According to DFT-r2SCAN, rock-salt SnS has a density of 5.106 g/cm³, a mean distance to the nearest neighbour of 2.905 Å, a lattice constant a of 5.810 Å and a mean distance from the Sn site to its 6 nearest neighbours of 2.905 Å. Experimentally, it has a = 5.8 Å (diffraction). Experimentally, SnS (orthorhombic, Pnma) has a density of 5.08 g/cm³.
According to DFT-PBEsol, TiCd [#129] (lattice fixed to that of TiAg) (remark: doubtful) has a mean Fermi velocity of 3.122 10⁵ m/s.
According to DFT (LDA), ordered Ge0.375Si0.625 [#8] (uniaxial strain ε = +1.5% along [100]) has a calculated smallest direct gap of 0.651 eV.
At the PBE+D2 level, LiPd [P-6m2] shows a volume of 13.3 Å³/atom. Experimentally, it has a volume of 13.70 Å³/atom (diffraction).
At the DFT (LDA) level, Nb2S5 [#59] (remark: doubtful: it includes the strain energy of another functional's geometry) shows a formation energy of -0.82 eV/atom.
At the GW (G0W0 from PBE) level, Cu3NbSe2S2 [#35] ((001)-plane biaxial strain: +1%) shows a calculated band gap of 2.31 eV.
According to DFT-r2SCAN, Ca3Cu2O4Cl2 [I4/mmm] (-2.4% uniaxial strain along [001]) has a lattice constant a of 3.846 Å, a lattice constant c of 21.02 Å, a density of 4.082 g/cm³, a mean distance to the nearest neighbour of 2.227 Å, a shortest distance from Ca to its first shell of neighbours of 2.463 Å and a longest distance from Ca to its first shell of neighbours of 2.488 Å. Experimentally, unstrained Ca3Cu2O4Cl2 (I4/mmm) has a = 3.861 Å (powder).
At the DFT-PBE level, rock-salt HfN [Fm-3m] (-1.5% biaxial strain in the (001) plane) (remark: without LO-TO splitting) shows a highest zone-center phonon of 525 cm-1.
According to rev-vdW-DF2, SnO [#36] (external pressure of 2 GPa) has a longest distance from O to its first shell of neighbours of 2.419 Å and a change in volume of -6.609 %.
According to DFT-PBE, Ge2SbBiS5 [P3m1] (remark: doubtful: it includes the strain energy of another functional's geometry) has a formation energy of -0.25 eV/atom.
At the DFT-PBEsol level, ordered In0.75Ga0.25 [#65] shows a lattice constant a of 4.550 Å, a lattice constant b of 4.918 Å, a lattice constant c of 8.460 Å, a density of 7.265 g/cm³, a mean distance to the nearest neighbour of 3.047 Å and a shortest distance from In to its first shell of neighbours of 2.984 Å.
At the DFT-PBEsol level, a freestanding sheet of ordered SnSe0.5Te1.5 (remark: doubtful) shows an ionization potential of 5.19 eV.